First-principles data

formula & symmetry & system & theory & remark & result & expt. \\
\hline
monoclinic rubidium tetrachloroaurate(III) & No. 15 & - & WC & doubtful: it includes the strain energy of another functional's geometry & formation energy -0.96 eV per atom & formation enthalpy = -614 kJ/mol (isoperibol solution calorimetry) \\
ScAl3S4F4 & P3m1 & on the lattice of Al3GaS4F4 & HSE06+D3 & doubtful: two programs disagree under rVV10 & mean distance from the Sc site to its first shell of neighbours 1.820 Å & - \\
Fe4Ir & I4/m & -2.4% biaxial strain in the (100) plane & PBEsol & - & magnetic moment 1.98 μB per atom & - \\
Sc5Pb4 & C2/m & - & r2SCAN & - & bulk modulus 66 GPa & - \\
Cd3HgS4 & Pmm2 & - & PBEsol & - & volume 25.0 Å³ per atom & - \\
orthorhombic K$_7$AgO$_4$ & No. 44 & - & LDA & doubtful & hole mass (harmonic mean over directions) 3.772 m_e & - \\
monoclinic C$_5$H$_6$O$_2$ & No. 14 & 1.5 GPa & r2SCAN+D3(BJ) & - & lowest optical phonon at the zone centre (negative if imaginary) 48.79 cm⁻¹ & - \\
monoclinic C$_6$HBr$_2$N$_3$O$_6$ & No. 5 & 1.5 GPa & HSE06+D3 & - & electron effective mass 4.76 electron masses & - \\
YMn3Ga9 & C2/m, no. 12 & +3% uniaxial strain along [001], other dimensions held & PBEsol & - & density of states within about 0.4 eV of the Fermi level 0.636 states/eV per atom; spin polarisation near the Fermi level -16.59 %; largest spin moment on one atom 1.878 μB; uniaxial stress, positive in tension 4.697 GPa & - \\
monoclinic La$_2$CoAg & No. 10 & - & PET-OMat-S (machine-learned potential) & - & formation energy -0.14 eV per atom & - \\
orthorhombic Ca$_2$In & No. 62 & - & PET-OMat-S (machine-learned potential) & - & volume 32.5 Å³ per atom & volume = 32.53 Å³/atom (diffraction) \\
GeAs2O7 & P63/m & - & PBEsol & - & electron effective mass 0.46 electron masses & - \\
orthorhombic Cs$_2$Ag$_2$ZrSe$_4$ & No. 21 & C222 configuration, 100% heteroatomic pairs & r2SCAN & - & lattice constant a 6.334 Å; lattice constant b 14.53 Å; lattice constant c 6.321 Å; density 5.074 g/cm³; mean distance to the nearest neighbour 2.846 Å & - \\
trigonal LuAlSi$_2$ & No. 164 & - & LDA & - & density of states within about 0.2 eV of the Fermi level 0.271 states/eV per atom & - \\
ε-cobalt metal & No. 213 & biaxial ε$_∥$ = -1.2%, (001) plane & r2SCAN & - & magnetic moment 1.77 μB per atom & unstrained Co (α): saturation moment per atom = 1.71 μB \\
orthorhombic CI$_3$F & No. 62 & - & HSE06+D3(BJ) & - & calculated smallest direct gap 2.854 eV & - \\